Calculations on KCN (potassium cyanide) (R3m, No. 160) (compare: mixture) with LDA yield a calculated LDA band gap of 4.48 eV. Calculations on cesium lithium molybdenum oxide (Cs2Li4Mo3O12) (P1, No. 1) (compare: elements) with LDA yield a calculated LDA band gap of 4.56 eV. In experiments on LaRh3B2 (P6/mmm), the band gap is 0 eV (a metal, no gap). Calculations on lanthanum rhodium boride (LaRh3B2) (P6/mmm, No. 191) (compare: mixture) with LDA yield a calculated LDA band gap of 0.00 eV. Calculations on rubidium copper bromide (RbCu2Br3) (Cmcm, No. 63) (compare: mixture) with LDA yield a calculated LDA band gap of 1.74 eV.